formula & space group & system & theory & remark & result & measured \\
\hline
CdCl2 (cadmium(II) chloride) & No. 166 & isolated sheet, 1-layer slab & PBE+D3(BJ) & - & conduction band minimum below the vacuum level 4.06 eV & - \\
Ta2Nb3N5 & P-6m2 & neutral Nb vacancy (site 2 of 2), 40-atom cell & r²SCAN+SOC & - & D(E) averaged from about 0.4 eV below to about 0.4 eV above E_F 0.192 states/eV per atom & - \\
Zn3SeTe2 & No. 156 & neutral Se_i defect, 24 atoms per supercell, pure elements as reference & WC & doubtful: it includes the strain energy of another functional's geometry & formation energy 1.42 eV & - \\
Th2Al (101) & No. 140 & d_slab = 4.5 Å & DFT-PBEsol & - & surface energy γ 1.42 J/m^2 & - \\
PdNiSi2 & No. 11 & - & DFT-PBE & - & volume per atom 13.7 Å3/atom & - \\
alpha-SnSe & Pnma & sheet, 2 layers & SCAN & - & conduction band minimum below the vacuum level 3.53 eV & SnSe (orthorhombic (GeS-type, Pnma)): electron affinity 4.03 eV ((100) face, photoemission plus optical absorption) \\
YAlO3 (yttrium monoaluminate) & No. 167 & (11-20)-oriented surface, d_slab = 10.6 Å & HSE06@PBE & - & computed E_g (direct) 5.660 eV & - \\
Ta2NbAl9 (100) & No. 12 & d_slab = 4.2 Å & WC & - & computed E_g 0.00 eV & - \\